crystal	space group	system	method	remark	result	experiment
Ba3V4O13	C2/c, #15	H(O) (site 1 of 7), 1 in every 26 substituted	PBEsol	-	theoretical widest band gap in the vicinity of the Fermi level 2.469 eV; theoretical HOMO-LUMO gap 0.339 eV	-
Cs2CaCd2O4	C2/m, #12	-	DD-PBE0	-	theoretical widest band gap in the vicinity of the Fermi level 3.579 eV; theoretical HOMO-LUMO gap 3.579 eV	-
SiC2N4	Pn-3m, #224	W(Si), 1 in every 8 substituted	sX-LDA	doubtful	theoretical widest band gap in the vicinity of the Fermi level 1.976 eV	-
KGeF3	P2_1/m, #11	V(F)^× (4-fold site), supercell of 30 atoms	HSE06	-	theoretical widest band gap in the vicinity of the Fermi level 2.245 eV; theoretical HOMO-LUMO gap 1.661 eV; cell spin magnetic moment 1 μB; largest atomic spin magnetic moment 0.119 μB	-
MgGeP2	I-42d	F substituting for P, 1 in 20	TPSS	-	theoretical widest band gap in the vicinity of the Fermi level 0.931 eV; theoretical HOMO-LUMO gap 0.931 eV	undoped MgGeP2 (sphalerite, F-43m): band gap 2.0 eV
In4Ga3P6As	R3m	-	r2SCAN+rVV10	-	theoretical widest band gap in the vicinity of the Fermi level 0.690 eV; theoretical HOMO-LUMO gap 0.690 eV	-
Cu4Ga3AlO8	P2/m, #10	-	optB88-vdW	-	theoretical widest band gap in the vicinity of the Fermi level 1.292 eV; theoretical HOMO-LUMO gap 1.292 eV	-
Cs3IrO4	I4/mmm, #139	Cl(O), 1 in every 16 substituted	HSE06	-	theoretical widest band gap in the vicinity of the Fermi level 1.296 eV; theoretical HOMO-LUMO gap 1.296 eV; cell spin magnetic moment 7 μB; largest atomic spin magnetic moment 0.811 μB	-
Ti3Pt3GeSi2	Imm2, #44	V(Ge)^×, supercell of 36 atoms	HSE06	doubtful: the moment doesn't fit the electron count, so bands are partly filled on this k-mesh	theoretical widest band gap in the vicinity of the Fermi level 0.300 eV; theoretical HOMO-LUMO gap 0.000 eV; cell spin magnetic moment 1.5 μB; largest atomic spin magnetic moment 0.372 μB	-
RbK2SbBr6	R3	Cl substituting for Br (site 2 of 2), 1 in 18	HISS	-	theoretical widest band gap in the vicinity of the Fermi level 4.205 eV; theoretical HOMO-LUMO gap 4.205 eV	-
Ga3BAs4	P1, #1	Hg(B), 1 in every 4 substituted	PBEsol	-	theoretical widest band gap in the vicinity of the Fermi level 0.505 eV; theoretical HOMO-LUMO gap 0.000 eV	-
Sn2TeS6	P-31m, #162	N(S), 1 in every 18 substituted	HSE06+D3(BJ)	-	theoretical widest band gap in the vicinity of the Fermi level 1.236 eV; theoretical HOMO-LUMO gap 0.000 eV	-
In3AlSb4	I-42m, #121	-	HISS	-	theoretical widest band gap in the vicinity of the Fermi level 1.225 eV; theoretical HOMO-LUMO gap 1.225 eV	-
Ag2CdSnSSe3	Cm, #8	Fe(Sn), 1 in every 4 substituted	HSEsol	-	theoretical widest band gap in the vicinity of the Fermi level 0.654 eV; theoretical HOMO-LUMO gap 0.000 eV; cell spin magnetic moment 4 μB; largest atomic spin magnetic moment 3.778 μB	-
Ga6AlAs4Sb3	P1, #1	Ga(As)^× (site 3 of 4), supercell of 28 atoms	HSE06	-	theoretical widest band gap in the vicinity of the Fermi level 0.736 eV; theoretical HOMO-LUMO gap 0.000 eV	-
Cd2HgZnS4	P1, #1	V(S)^× (next to 3 Cd and 1 Zn), supercell of 32 atoms	PBEsol	-	theoretical widest band gap in the vicinity of the Fermi level 1.244 eV; theoretical HOMO-LUMO gap 1.244 eV	-
SiO2	C2	C substituting for Si (site 1 of 4), 25% C	DD-PBE0	-	theoretical widest band gap in the vicinity of the Fermi level 11.41 eV; theoretical HOMO-LUMO gap 11.41 eV	undoped SiO2 (phase not stated): band gap 9.0 eV (300 K)
Rb4SSe	R-3m	-	HSE06	-	theoretical widest band gap in the vicinity of the Fermi level 2.735 eV; theoretical HOMO-LUMO gap 2.735 eV	-
InAlP2	P-4m2	-	mBJ	-	theoretical widest band gap in the vicinity of the Fermi level 2.373 eV; theoretical HOMO-LUMO gap 2.373 eV	Al0.5In0.5P (alloy, F-43m): smallest direct gap 2.69 eV (film, 5 K)
Bi2Sb2S3Te3	-	V(Bi)^× in a sheet, supercell of 20 atoms	HSE06	-	theoretical widest band gap in the vicinity of the Fermi level 0.921 eV; theoretical HOMO-LUMO gap 0.000 eV	-
24R-SiC	R3m, #160	-	HISS	-	theoretical widest band gap in the vicinity of the Fermi level 3.141 eV; theoretical HOMO-LUMO gap 3.141 eV	band gap 2.73 eV (24R, indirect, exciton energy gap (exciton binding energy not added), low temperature, optical absorption and luminescence)
CdCN2	R-3m, #166	Ca(Cd), 1 in every 13 substituted	SOGGA	-	theoretical widest band gap in the vicinity of the Fermi level 2.386 eV; theoretical HOMO-LUMO gap 2.386 eV	-
chalcopyrite CdSiAs2	-	W(Cd), 1 in every 8 substituted	r2SCAN	-	theoretical widest band gap in the vicinity of the Fermi level 0.496 eV; theoretical HOMO-LUMO gap 0.350 eV	undoped CdSiAs2 (I-42d): band gap 1.55 eV
NiGa2O4	Imma	-	N12	not the ground state	theoretical widest band gap in the vicinity of the Fermi level 0.862 eV; theoretical HOMO-LUMO gap 0.862 eV	NiGa2O4 (alloy, Fd-3m): band gap 3.8 eV (film, spectroscopic ellipsometry)